Computed values

Compound & Symmetry & System & Theory & Result & expt. \\
\hline
Y3TlZn2 & P-3m1 & - & optB88-vdW & formation energy per atom -0.4 eV/atom & - \\
Ga1 In1 Sb2 & No. 123 & - & DFT (PBE) & formation energy per atom 0.1 eV/atom & - \\
chalcopyrite AgInTe$_2$ & - & - & DFT (PBEsol) & elastic modulus C$_{44}$ 20.14 GPa; Poisson's ratio (Voigt–Reuss–Hill average) 0.354; longitudinal wave speed c$_L$ in a polycrystal 3.258 km s⁻¹; v$_t$ (polycrystal) 1.548 km s⁻¹; Debye temperature (elastic) 161.7 K & longitudinal speed of sound = 3.125 km/s (polycrystal, 295 K, ultrasonic pulse-echo), transverse speed of sound = 1.516 km/s (diamond-like, ceramic, ultrasonic resonance interference), Debye temperature = 156 K (calorimetric, low-temperature heat capacity) \\
zincblende ZnS & - & -0.5% strain applied along the [111] axis & Stillinger-Weber (force field) & atomic volume 20 Å^3/atom & unstrained ZnS (F-43m): volume = 19.84 Å³/atom (diffraction) \\